Computed values

In experiments on unstrained GeO2 (rutile, P42/mnm), the band gap is 4.68 eV (10 K, optical absorption).
Task: estimate the HSE result for rutile GeO2 (P42/mnm) (+1.6% uniaxial strain along [001], other dimensions held).
Answer: calculated energy band gap 3.38 eV

Q: What does PBEsol+DMFT give for cubic Ni7Ge (Fm-3m, #225) (+3.6% biaxial strain in (001), no Poisson relaxation)?
A: The calculated energy band gap is 0.00 eV.